Calculated properties

In the lab, unstrained Y2O3 (cubic, Ia-3) shows a density of 5 g/cm³.
Task: estimate the r²SCAN result for A-type Y2O3 in P-3m1 (+0.75% uniaxial strain along [1-100]).
Answer: a 3.672 Å, c 5.842 Å, ρ 5.532 g/cm³, nearest-neighbor distance averaged over all atoms 2.269 Å, shortest Y nearest-neighbour distance 2.199 Å and maximum first-shell bond length around yttrium 2.599 Å

Q: What does r²SCAN give for AuLa2LiO2Te2 in P-4m2?
A: The a is 4.239 Å, the c is 9.694 Å, the ρ is 7.329 g/cm³ and the nearest-neighbor distance averaged over all atoms is 2.608 Å.

Q: What does r2SCAN+rVV10 give for PdTeSe in P21/c (+0.8% [010] uniaxial strain)?
A: The a is 6.719 Å, the unit-cell edge length b is 6.308 Å, the c is 6.410 Å, the ρ is 7.655 g/cm³, the nearest-neighbor distance averaged over all atoms is 2.556 Å and the shortest Se nearest-neighbour distance is 2.390 Å.

Task: estimate the r²SCAN result for ordered Sr0.5Ca0.5YAu2Zn2 in C2/m.
Answer: a 16.98 Å, unit-cell edge length b 4.521 Å, c 7.805 Å, ρ 8.442 g/cm³, nearest-neighbor distance averaged over all atoms 2.791 Å and conventional-cell β 117.2 deg

As measured, unstrained As2Se3 (amorphous, glass) has a density of 4.64 g/cm³.
Task: estimate the HSE06+D3 result for As2Se3 in P-3m1 (+2.4% (0001) biaxial strain).
Answer: a 3.825 Å, c 9.442 Å, ρ 5.368 g/cm³, nearest-neighbor distance averaged over all atoms 2.656 Å, shortest Se nearest-neighbour distance 2.621 Å and maximum first-shell bond length around selenium 2.796 Å

Task: estimate the r²SCAN result for Hf3CO2 in Immm (-2% (001) biaxial strain).
Answer: a 3.115 Å, unit-cell edge length b 4.412 Å, c 10.36 Å, ρ 13.51 g/cm³, nearest-neighbor distance averaged over all atoms 2.202 Å and shortest O nearest-neighbour distance 2.233 Å

Task: estimate the HSE result for CuBaO4 in P-1.
Answer: a 4.726 Å, unit-cell edge length b 6.214 Å, c 6.083 Å, ρ 5.054 g/cm³ and nearest-neighbor distance averaged over all atoms 1.754 Å

Measurements on SnCu3 (Pmmn) find a = 4.32, b = 5.49, c = 4.74 Å (diffraction, on the paper's own axes) and a density of 8.9 g/cm³ (orthorhombic Cu3Ti type).
Task: estimate the r²SCAN result for epsilon-SnCu3 in Pmmn.
Answer: a 4.280 Å, unit-cell edge length b 5.477 Å, c 4.788 Å, ρ 9.153 g/cm³, nearest-neighbor distance averaged over all atoms 2.609 Å and shortest Sn nearest-neighbour distance 2.704 Å